Calculated properties

Formula	Symmetry	System	Method	Remark	Result	experiment
C18Br2F10N2S2	P2_1/c	at 2 GPa	HSE06+D3	-	calculated direct gap Eg,dir 2.942 eV	-
ScAuPb5	P4/mmm	-	N12	-	electronic DOS in a window of about ±0.2 eV centered on the Fermi energy 0.624 states/eV per atom	-
WSe2	P-6m2	-	HSE06+D3	-	volume 22 Å³/atom	WSe2 (P63/mmc): volume = 20.26 Å³/atom (diffraction)
C5H6N2S4	P-1	at 6 GPa	r2SCAN+D3(BJ)	-	volume 10 Å³/atom	-
MoCo3	I4/mmm	-	PBEsol	-	electronic DOS in a window of about ±0.2 eV centered on the Fermi energy 1.002 states/eV per atom; average vF 2.540 10⁵ m/s; electron spin polarization in an energy window around EF -11.76 %; highest spin magnetic moment among all atomic sites 0.954 μ_B	-
Ta6PdGa	Pm-3	-	LDA	-	electronic DOS in a window of about ±0.2 eV centered on the Fermi energy 1.463 states/eV per atom	-
Ga5P3As2	C2	-	r²SCAN	-	distance from phosphorus to the closest atom in its first coordination shell 2.362 angstrom; distance from P to its farthest first-shell neighbor 2.371 angstrom	-
InSbSSe2	P3m1	-	r²SCAN	-	effective mass of electrons 0.18 m_e	-
Pb3SnSe3Te	Amm2	-3% biaxial strain in the (001) plane	CAM-B3LYP	doubtful: the run may have ended in a false, metastable or unconverged electronic or spin state	calculated direct gap Eg,dir 0.867 eV	-
praseodymium oxysulfide (Pr2O2S)	P-3m1	+1% biaxial strain in the (11-20) plane	MGGAC	-	total magnetic moment per atom 0.8 μB/atom	-
CaP4	P2_1/c	-	r²SCAN	-	volume 23 Å³/atom	-
PbFBr	P4/nmm	-	r2SCAN+rVV10	-	Hill-averaged shear modulus GH 20.25 GPa; VRH Young's modulus 53.38 GPa; energy relative to the Cmcm phase -86.17 meV atom⁻¹; polycrystalline Poisson's ratio ν (Hill average) 0.318	-
InGaAl8As4P6	Pm	-	B1WC	-	calculated Eg 2.2 eV	-
kesterite ZnCu2GeSe4	-	-	HSE06	-	calculated direct gap Eg,dir 1.236 eV; optical transition energy (median) 5.496 eV	band gap = 1.38 eV (powder, diffuse reflectance)
SrCaNi8Sn4	I422	+2.4% biaxial strain in the (110) plane	HSE06	-	calculated Eg 0.0 eV	-
monoclinic Ba2BiTaO6	-	-4.5% uniaxial strain along [010]	GLLB-SC	-	calculated Eg 3.9 eV	Ba2BiTaO6 (R-3): band gap = 3.2 eV (film, 40 nm, optical absorption)
TaRhNiZn	I-4m2	on the lattice of TaRhPtZn	BLYP	doubtful: the average over energy may be far from the value at the Fermi level itself, and can even change the other way	electronic DOS in a window of about ±0.2 eV centered on the Fermi energy 0.719 states/eV per atom; average vF 1.560 10⁵ m/s	-
Ag4Co3IrTe8	R-3m	-2% biaxial strain in the (0001) plane	PBEsol+DMFT	-	maximum long-time d-shell magnetic moment in the paramagnetic phase 0.182 μ_B; maximum equal-time d-shell moment 1.311 μ_B; quasiparticle mass enhancement 1.186	-
Cu2AuTe6	P-31m	-	LDA	-	volume 23 Å³/atom	-
V6C3N	R3	-	WC	-	calculated Eg 0.0 eV	-
In4AlN3As2	Cm	-	r²SCAN	-	average distance from the As site to its 4 nearest neighbors 2.564 angstrom	-
CsKTi2O12I2	C2	+2.4% biaxial strain in the (001) plane, other dimensions held	mBEEF	-	calculated direct gap Eg,dir 2.455 eV	-
Sr4Ni3PtIn4	Pm	-	optPBE-vdW	-	electronic DOS in a window of about ±0.4 eV centered on the Fermi energy 0.631 states/eV per atom	-
VMo2Se2Te4	P3m1	-	SCAN+rVV10	doubtful: it includes the strain energy of another functional's geometry	heat of formation -0.4 eV atom⁻¹	-
Nb3Cu4	I4/mmm	-	MS-B86bl	-	electronic DOS in a window of about ±0.2 eV centered on the Fermi energy 0.662 states/eV per atom	-
CuGaO2	Fdd2	-	PBEsol	-	volume 12 Å³/atom	CuGaO2 (R-3m): volume = 11.32 Å³/atom (diffraction)
Pd2AgCu2In	P-6m2	at 8 GPa	r²SCAN	-	length of lattice vector a 4.305 angstrom; c 5.404 angstrom; calculated density 10.77 g/cm3; ⟨dNN⟩ 2.557 angstrom; distance from indium to the closest atom in its first coordination shell 2.485 angstrom; distance from In to its farthest first-shell neighbor 2.829 angstrom	-
cesium hexafluoroscandate (Cs3ScF6)	Fm-3m	-	WC	-	volume 22 Å³/atom	-
AGSe (AgGaSe2)	P4_2/m	-	PBEsol	-	K0 8 GPa	AgGaSe2 (chalcopyrite, I-42d): bulk modulus = 59.8 GPa
Ti5Ge3C	P63/mcm	-	N12	-	heat of formation -0.9 eV atom⁻¹	-
SnS	P63mc	at 1.5 GPa	PBEsol	-	calculated density 4.395 g/cm3; ⟨dNN⟩ 2.765 angstrom; minimum pair distance r_min around Sn sites 2.765 angstrom	SnS (herzenbergite, Pnma) at ambient pressure: density = 5.22 g/cm³
HfMoSe3Te	Pm	-	rVV10	-	heat of formation -0.7 eV atom⁻¹	-